DFT results

crystal, space group, system, method, result, lab value
MnFe2Al2(010) surface, #65, -, r2SCAN meta-GGA, work function 4.30 eV, -
MnTaN2(010) surface, #63, -, r2SCAN+rVV10, surface energy 2.31 J/m2, -
Cs2Ba3Mo3Re2O20, #122, -, r2SCAN meta-GGA, net moment 0.00 μB/atom, -
ordered In0.2Al0.8N, #82, -, r2SCAN meta-GGA, energy of formation -1.29 eV/atom, -
Ca12Be17O29, F-43m, -, r2SCAN meta-GGA, calculated band gap 4.07 eV, -
germanium(IV) selenide, #24, -, r2SCAN+rVV10, volume 26.2 Å³/atom, -
WAs2Te2, P3m1, -, r2SCAN+rVV10, volume 25.9 Å³/atom, -
ordered Cs0.25K0.25Na0.5Li3SiO4, #87, -, r2SCAN meta-GGA, bulk modulus 73 GPa, -
ordered MoGa0.5Al0.5Ge, #5, -, r2SCAN meta-GGA, density 8.01 g/cm³; energy above competing phases 23 meV/atom; cohesive energy 4.43 eV/atom; states at Fermi level 0.60 per eV per atom, -
Cs2Na, #194, -, r2SCAN+rVV10, energy of formation 0.06 eV/atom, -
nickel monophosphide, #61, compare: mixture, DFT (PBEsol), volume in PBEsol 12.25 Å³ per atom; formation energy in PBEsol -0.534 eV per atom, volume 12.72 Å³/atom (diffraction)
Li3Cu(SO4)2·2H2O, #1, -, r2SCAN meta-GGA, density 2.51 g/cm³; energy above competing phases 35 meV/atom; cohesive energy 4.16 eV/atom, -